hexagonal PbBi5 (P-62m) / DFT (r2SCAN) / calculated band gap: 0.00 eV
orthorhombic NiAl2 (Immm), -2.4% equibiaxial strain in (001), other strain components zero / DFT (r2SCAN) / lowest ω_opt(Γ) (< 0 if imaginary): 231.8 cm^-1
AgCu4NiSn2 (Amm2) / DFT (PBE) / DOS near EF (about ±0.2 eV): 0.382 states/eV per atom
hexagonal LiFe6P4 (P-6m2) / DFT (LDA) (remark: doubtful: it relaxed to a cell whose proportions differ from the given one's by over 8%) / formation energy: -0.75 eV/atom
hexagonal MgIn2SbP (P6_3mc) / DFT (PBE) (remark: without LO-TO splitting) / highest optical phonon frequency at Γ: 220 cm^-1
tetragonal Cs2SrV4O12 (P4/mmm) / DFT (PBEsol) / lattice parameter along the a axis: 7.901 Å / c lattice constant: 5.581 Å / density: 3.571 g cm⁻³ / mean distance to the closest neighbouring atom: 1.892 Å / smallest first-neighbour distance of vanadium: 1.649 Å / first-shell V bond distance (max.): 1.790 Å [experiment: a = 7.918, c = 5.578 Å (diffraction)]
orthorhombic ordered Mo0.5W0.5O3 (Amm2), -1.6% biaxial strain parallel to (001) / DFT (r2SCAN) / calculated lowest direct bandgap: 1.907 eV
rhombohedral TiIn3O6 (R3), uniaxial strain ε = +2.4% along [11-20] / DFT (PBEsol) / c lattice constant: 14.16 Å / density: 6.571 g cm⁻³ / mean distance to the closest neighbouring atom: 2.052 Å / smallest first-neighbour distance of indium: 2.126 Å / first-shell In bond distance (max.): 2.376 Å / average strain perpendicular to the loading direction: -0.901 %